First-principles data

Q: What does SevenNet-0 (machine-learned potential) give for the Pt-Ni-Cu compound PtNiCu₃ (space group Imm2)?
A: The volume per atom is 12.4 Å³ per atom.

Q: What does PET-OMat-S (machine-learned potential) give for NiSn4 (space group Ccce)?
A: The volume per atom is 23.4 Å³ per atom.

Task: estimate the HSE result for CsAg₃Se₂ (cesium silver selenide) (space group C2/m).
Answer: volume per atom 27.0 Å³ per atom
When it is measured, the volume is 26.02 Å³/atom (diffraction).

Q: What does DFT-LDA give for ordered Mg₀.₂Cd₀.₈Se₀.₄Te₀.₆ (space group R3m)?
A: The volume per atom is 30.7 Å³ per atom.

Task: estimate the PET-OMat-S (machine-learned potential) result for the Co-Ni-Mn compound Co₃NiMn₄ (space group Im3̄m).
Answer: volume per atom 11.9 Å³ per atom

Q: What does GGA-PBEsol give for the Ta-Nb-Mo-W compound TaNb₂Mo₂W (space group C2/m)?
A: The volume per atom is 16.3 Å³ per atom.

Task: estimate the MACE-MPA-0 (machine-learned potential) result for HfV₂P (hafnium vanadium phosphide) (space group Cmcm).
Answer: volume per atom 14.9 Å³ per atom

Q: What does MEAM (force field) give for the Mn-Co compound Mn₈Co (space group I4/mmm) (remark: not the ground state)?
A: The volume per atom is 12.2 Å³ per atom.

Task: estimate the PET-OMAD-S (machine-learned potential) result for the Sc-Hf-Zn compound Sc₂HfZn₆ (space group P6/mmm).
Answer: volume per atom 16.4 Å³ per atom

Q: What does GGA-PBEsol give for Ca₂ZnN₂ (calcium zinc nitride) (space group I4/mmm)?
A: The volume per atom is 15.7 Å³ per atom.
As measured, Ca2ZnN2 (I4/mmm) has a volume of 16.26 Å³/atom (diffraction).

Q: What does HSE give for CsK2InBr4 (space group I4/mmm)?
A: The volume per atom is 40.8 Å³ per atom.

Q: What does HSE give for Zr₆RuTe₂ (zirconium ruthenium telluride) (space group P6̄2m)?
A: The volume per atom is 21.4 Å³ per atom.

Q: What does SevenNet-l3i5 (machine-learned potential) give for Nb8V (space group C2/m)?
A: The volume per atom is 17.9 Å³ per atom.

Task: estimate the GGA-PBEsol result for K₂BC₃N₃ (space group Fdd2).
Answer: volume per atom 17.6 Å³ per atom

Task: estimate the SOGGA result for CdZn₂P₂ (cadmium zinc phosphide) (space group C2/m).
Answer: volume per atom 17.5 Å³ per atom

Task: estimate the GGA-PBEsol result for Ga₄BAs₃Sb₂ (space group R3m).
Answer: volume per atom 22.8 Å³ per atom

Task: estimate the vdW-DF result for CaHfN₂ (calcium hafnium nitride) (space group R3̄m).
Answer: volume per atom 13.5 Å³ per atom

Task: estimate the GGA-PBEsol result for the Ni-Cu-Ag-Zn compound NiCuAg₅Zn (space group Pmmm).
Answer: volume per atom 14.8 Å³ per atom

Task: estimate the GGA-PBEsol result for ordered Sn₀.₅Ge₀.₅ (space group C2/m).
Answer: volume per atom 22.5 Å³ per atom

Q: What does r²SCAN give for Cd4HgO5 (space group I4/m)?
A: The volume per atom is 13.5 Å³ per atom.

Task: estimate the r²SCAN result for B2Al8P2Sb7As (space group Pm).
Answer: volume per atom 24.7 Å³ per atom

Task: estimate the r2SCAN+rVV10 result for CoCrP₂ (cobalt chromium phosphide) (space group Pmc2₁).
Answer: volume per atom 11.8 Å³ per atom

Q: What does PET-OMAD-S (machine-learned potential) give for the Ti-Ru-Al compound Ti₃Ru₄Al (space group I4/mmm)?
A: The volume per atom is 13.8 Å³ per atom.

Task: estimate the PET-OMat-S (machine-learned potential) result for Zr₆C₃N (space group C2).
Answer: volume per atom 15.5 Å³ per atom

Q: What does r²SCAN give for the V-Mo-Mn-Co compound VMoMn₂Co₁₂ (space group Imm2) (remark: doubtful: the cells may be in different spin or electronic states, so their differences needn't come from the stated change)?
A: The volume per atom is 11.4 Å³ per atom.

Q: What does HSE give for ordered Ba₀.₂₅Sr₀.₇₅CaSn (space group Pm)?
A: The volume per atom is 36.1 Å³ per atom.

Task: estimate the PET-MAD-S 1.6 (machine-learned potential) result for the Ta-Nb compound Ta₂Nb₅ (space group R3̄m).
Answer: volume per atom 18.2 Å³ per atom

Task: estimate the rVV10 result for Fe₃Si (iron silicide) (space group P6₃/mmc).
Answer: volume per atom 11.2 Å³ per atom
In experiments on Fe3Si (Fm-3m), the volume is 11.34 Å³/atom (diffraction).

Task: estimate the SevenNet-0 (machine-learned potential) result for Cu6Zn (space group R-3).
Answer: volume per atom 12.1 Å³ per atom

Task: estimate the PET-MAD-S 1.6 (machine-learned potential) result for Sc₄AuSe₃ (scandium gold selenide) (space group P2/c).
Answer: volume per atom 20.9 Å³ per atom

Q: What does r²SCAN give for PbBiO₂Cl (space group Cmcm)?
A: The volume per atom is 19.7 Å³ per atom.
When it is measured, the volume is 19.49 Å³/atom (diffraction).

Q: What does r²SCAN give for rutile VO₂ (space group P4₂/mnm)?
A: The volume per atom is 9.8 Å³ per atom.
In the lab, it shows a volume of 9.77 Å³/atom (diffraction).